GdO4V2 in I41/amd; HSE06; calculated min. direct gap: 1.63 eV; mass density: 6.66 g cm⁻³; energy relative to competing phases: 59 meV atom⁻¹
Ba2OTe in P4/nmm; r²SCAN; mass density: 4.68 g cm⁻³; energy relative to competing phases: 231 meV atom⁻¹; cohesive energy per atom: 4.55 eV/atom
AlCu2InS4 in I-4; HSE06; magnetic moment per atom: 0.00 μB per atom
TaZn3 in Pm-3m, (111) surface; r²SCAN; work function Φ: 4.42 eV
Co3Ni in P63/mmc; r²SCAN+DMFT at 600 K with a fixed double counting; DMFT magnetic-ion character of the band-edge states (lesser of the two edge values, 0 if there is no gap or a broad band defines it): 0.00 %; mean persistent Co moment (DMFT): 0.76 Bohr magnetons
ZnBeGe2N4 in Pc; r²SCAN; calculated energy band gap: 3.06 eV
(21-30)-oriented Cu9Mn3Sb7Sc2 surface in P-6; r²SCAN; E_surf: 0.54 J m⁻²
FGaO in P41212; r²SCAN; G-modulus: 31 GPa; elastic modulus: 85 GPa
SeSi in Fm-3m; HSE06; calculated energy band gap: 0.00 eV
HfCo in Pm-3m; r²SCAN; V/N: 15.8 A^3/atom
Au2BrCl3 in P-1; r²SCAN+rVV10; mass density: 6.25 g cm⁻³; energy relative to competing phases: 72 meV atom⁻¹; cohesive energy per atom: 2.46 eV/atom
pyrophanite (MnTiO3) in R-3, (10-17) surface; r²SCAN+U; E_surf: 0.96 J m⁻²
NTi4 in C2/m; r²SCAN; mass density: 4.71 g cm⁻³; energy relative to competing phases: 14 meV atom⁻¹; cohesive energy per atom: 5.57 eV/atom; N(E_F): 0.48 per eV per atom
orthorhombic perovskite CdHfO3; G0W0 from r²SCAN, before the exciton; calculated G0W0 band gap without excitonic effects: 4.29 eV
LaMnO6SrTa in Pc; r²SCAN+U; mass density: 6.99 g cm⁻³; energy relative to competing phases: -23 meV atom⁻¹
(0001)-oriented O6Sc3Ti surface in R-3; r²SCAN; ionization energy: 2.94 eV
Cu3Ni4O12Zr in Im-3, u: 8.0, double counting: following, bands: r2scan, kelvin: 600; r²SCAN+DMFT at 600 K with U = 8 eV; DMFT magnetic-ion character of the band-edge states (lesser of the two edge values, 0 if there is no gap or a broad band defines it): 0.00 %
Co2GeIn in Fm-3m; r²SCAN; G-modulus: 16 GPa; elastic modulus: 47 GPa
BCr3O6 in Pnma; r²SCAN; V/N: 9.2 A^3/atom [experiment: volume = 9.14 Å³/atom (diffraction)]
(10-1)-oriented N3ZnZr6 surface in P21/m; r²SCAN; E_surf: 1.83 J m⁻²
LaNaO2 in R-3m; HSE06; E_f: -2.68 eV/atom
BaF4Mn in Cmc21; r²SCAN+U; mass density: 4.66 g cm⁻³; energy relative to competing phases: -5 meV atom⁻¹ [experiment: density = 4.634 g/cm³ (X-ray density)]
Th2Cu2Sn in P4/mbm; r²SCAN+rVV10; G-modulus: 32 GPa; elastic modulus: 86 GPa
BiHf2 in I4/mmm; r²SCAN+D4; magnetic moment per atom: 0.00 μB per atom